First-principles data

| Compound | Space group | System | Theory | Remark | Result | expt. |
|---|---|---|---|---|---|---|
| ZrCuGa | F-43m | (110) surface, 6.3 Å film | r2SCAN | - | E_vac − EF 4.1 eV | - |
| SnSe2 | - | Bi substituting for Se in a sheet, 1 in 24 | rev-vdW-DF2 | doubtful: it includes the strain energy of another functional's geometry | substitution energy 1.7 eV | - |
| Ti₂NiZn₅ | I4/mmm | - | HSE06 | - | theoretical electronic band gap 0.0 eV | - |
| Hf₃ZrC₂N₂ | R3m | neutral vacant Hf site (site 3 of 3), cell size N_atoms = 32 | HSE06 | - | electronic density of states near the Fermi level (within about 0.4 eV) 0.140 states/eV per atom | - |
| V₁₆SiC₄ | C2/m | neutral vacant vanadium site (site 3 of 6), cell size N_atoms = 42 | HSE06 | - | electronic density of states near the Fermi level (within about 0.4 eV) 0.493 states/eV per atom | - |
| Hf2NbCN2 | I4mm | (110) surface, 11.2 Å film | rMS-RPBEl | doubtful: it includes the strain energy of another functional's geometry | surface formation energy 1.4 J/m² | - |
| Mo₅Se₈Te₂ | Cm | - | r2SCAN | doubtful | electron effective mass 0.63 m0 | - |
| ScAg₈Zn₄ | C2/m | neutral vacant Ag site (12-fold site), cell size N_atoms = 26 | HISS | - | electronic density of states near the Fermi level (within about 0.4 eV) 0.337 states/eV per atom | - |
| Mg₃Zn₈Ga | Cm | neutral vacant Zn site (site 5 of 6), cell size N_atoms = 36 | HSE12 | - | electronic density of states near the Fermi level (within about 0.4 eV) 0.234 states/eV per atom | - |
| ScTi3AsP | Amm2 | - | PBEsol | - | electronic density of states near the Fermi level (within about 0.4 eV) 0.769 states/eV per atom; E_mix (ref. ScTi₃As₂ and ScTi₃P₂, both I4mm) 8.781 meV/atom | - |
| InSbSe | Cm | - | r2SCAN+D3(BJ) | - | a 15.98 Å; cell length b 4.066 Å; cell length c 6.811 Å | - |
| (001) Ta₃Al₂C surface | P4₁32 | t_film = 3.5 Å | LDA | doubtful: it includes the strain energy of another functional's geometry | surface formation energy 3.3 J/m² | - |
| Zn₃SSeTe | Imm2 | - | r2SCAN+D3(BJ) | - | heat of formation -0.8 eV per atom | - |
| (110) Mg₂Rh surface | Cmcm | t_film = 12.4 Å | r2SCAN | - | electronic density of states near the Fermi level (within about 0.2 eV) 0.373 states/eV per atom | - |
| triclinic Sr₂MgMoO₆ | - | As incorporated on the O sublattice (site 1 of 3), on 1 of 18 sublattice sites | r2SCAN | - | total spin magnetic moment of the cell 1 μ_B; max. atomic spin moment ms 0.441 μ_B | - |
| Li₆AgPdGa₄Al₆ | P6̄2m | - | HSE06 | - | volume 16 A^3/atom | - |
| zircon-type HfSiO₄ | - | - | r2SCAN+D3(BJ) | - | theoretical largest eigenvalue gap in the neighborhood of the Fermi level 6.032 eV; theoretical highest occupied to lowest unoccupied eigenvalue gap 6.032 eV | HfSiO4 (amorphous): band gap 6.0 eV |
| WMoSe₂Te₂ | C2/m | - | SevenNet-l3i5+D3(BJ) (machine-learned potential) | - | VRH shear modulus G 16.99 GPa; polycrystalline Young's modulus (Hill) 46.03 GPa; Poisson's ratio (Hill) 0.354 | - |
| Ag8SeTe3 | P1 | Br substituting for Te (site 1 of 3), 1 in 6 | HSE06 | - | theoretical highest occupied to lowest unoccupied eigenvalue gap 0.000 eV | - |
| Mg₂In₉Ga | P4/mmm | Zn incorporated on the Mg sublattice, on 1 of 4 sublattice sites | PBEsol | - | substitution energy 0.6 eV | - |
| SrHfO₃ | R3̄c | Sb incorporated on the Hf sublattice, on 1 of 6 sublattice sites | PBEsol | - | substitution energy 7.5 eV | - |
| Sc₄InGaN₆ | Pm | C incorporated on the N sublattice (next to 1 In and 5 Sc), on 1 of 12 sublattice sites | LDA | doubtful: it includes the strain energy of another functional's geometry | substitution energy 4.5 eV | - |
| Zn4SSePoTe | I-4 | - | LDA | - | heat of formation -0.3 eV per atom | - |
| Cu2CdSnTe4 | I-42m | Ag substituting for Cu, 1 in 8 | PBEsol | - | theoretical largest eigenvalue gap in the neighborhood of the Fermi level 0.337 eV; theoretical highest occupied to lowest unoccupied eigenvalue gap 0.000 eV | - |
| MgSc₂Au₄In | R3̄m | - | vdW-DF3-opt1 | - | electronic density of states near the Fermi level (within about 0.4 eV) 0.482 states/eV per atom | - |
| Sn₃Ge₄Si₃ | Imm2 | Ga incorporated on the Sn sublattice (site 2 of 3), on 1 of 9 sublattice sites | PET-OMat-S (machine-learned potential) | - | substitution energy -0.1 eV | - |
| A15 Ti3Ir | Pm-3n | - | HSE06 | - | theoretical electronic band gap 0.0 eV | band gap 0 eV (a metal, no gap) |
| Mo₂RhPt | Pmm2 | neutral vacant Mo site (site 2 of 2), 32-atom cell, chemical potentials of the pure elements | HSE06 | doubtful: it includes the strain energy of another functional's geometry | defect formation enthalpy ΔHf 3.2 eV | - |
| Al₂O₃ | P2₁/c | - | HSE06 | - | theoretical largest eigenvalue gap in the neighborhood of the Fermi level 6.218 eV; theoretical highest occupied to lowest unoccupied eigenvalue gap 6.218 eV | Al2O3 (α, R-3c): band gap 8.7 eV (single crystal) |
| MgZn₃Si₄N₈ | C2 | - | PBEsol | doubtful: it relaxed to a cell whose proportions differ from the given one's by over 8% | heat of formation -1.0 eV per atom | - |
| (001) KSbF₆ surface | Fm3̄m | t_film = 13.6 Å | PBEsol | - | surface formation energy 0.1 J/m² | - |
| (100) In₅GaSb₆ surface | C2 | t_film = 6.8 Å | r2SCAN+D4 | - | IP 4.8 eV | - |